DFT results

compound; symmetry; theory; remark; formation energy from the elements [eV atom⁻¹]; lab value
monoclinic PdPtGe2S4Se2; Cm; rVV10; -; -0.4; -
zincblende GaP; -; DFT-HSE06; doubtful: it includes the strain energy of another functional's geometry; -0.5; formation enthalpy -24.8 kcal/mol (sphalerite, 298 K, from cell with red phosphorus, emf)
trigonal RuPd; P-3m1; PET-OMat-S (machine-learned potential); -; 0.0; -
cubic ScHfRuCo; F-43m; MACE-MPA-0 (machine-learned potential); -; -0.6; -
CuTaN2; P4/mmm; RPA@r²SCAN; -; -0.3; -
rhombohedral Ga2Al3N3P2; R3m; optPBE-vdW; -; -0.7; -
Hg3WN4; I-42m; PET-MAD-S 1.6 (machine-learned potential); -; 0.4; -
tetragonal CaAuAl; P4/nmm; DFT-HSE06; -; -0.7; -
monoclinic AuGeSiP3; Cm; DFT-HSE06; -; -0.1; -
trigonal Ti2W4CN5; P3m1; TM; doubtful: it includes the strain energy of another functional's geometry; -0.7; -
BaSrLu2Se6; Cm; optB88-vdW; doubtful: it includes the strain energy of another functional's geometry; -1.8; -
cubic Nb6RuIr; Pm-3; DFT-PBEsol; -; -0.3; -
2H-MoTe2; -; r²SCAN+rVV10; -; -0.3; MoTe2 (P21/m): formation enthalpy -84 kJ/mol (powder, 298.15 K, quoted from O'Hare and Hope)
orthorhombic SrCaZnGa; Amm2; SCAN; doubtful: it includes the strain energy of another functional's geometry; -0.3; -
CuHg2GaTe2S2; P1; DFT (LDA); doubtful: it includes the strain energy of another functional's geometry; -0.3; -
triclinic Sr2SeS5; P1; DFT-PBEsol; -; -1.1; -
rhombohedral Mg3HgSe2Te2; R3m; DFT-r2SCAN; -; -1.0; -
hexagonal TaC; P-62m; DFT-r2SCAN; -; -0.2; TaC (Fm-3m): formation enthalpy -34.6 kcal/mol (298 K)
cubic CoNi7; Fm-3m; PET-OMat-S (machine-learned potential); -; 0.0; -
NaMg2InSe2S2; Fmm2; DFT-HSE06; -; -1.2; -
monoclinic La4SeS3Cl4; Pm; DFT (LDA); doubtful: it includes the strain energy of another functional's geometry; -2.4; -
tetragonal GaVO4; I-4; mBEEF; -; -2.4; -
cubic Ca2AuAs; Fm-3m; DFT-r2SCAN; -; -1.1; -
tetragonal Y3AuZn2; P4/mmm; AM05; -; -0.5; -